PBEsol predicts that SnBaCe2O6 in R3 has an atomic volume of 16.8 Å³/atom. PET-OMat-S (machine-learned potential) gives MoWTa2P4 in P3m1 an atomic volume of 15.2 Å³/atom. PBEsol+D3(BJ) gives AgAsSe2 in R-3m an atomic volume of 19.8 Å³/atom. Experimentally, it has a volume of 22.54 Å³/atom (diffraction). r2SCAN predicts that Nb5SiC6 in P31m has an atomic volume of 12.7 Å³/atom.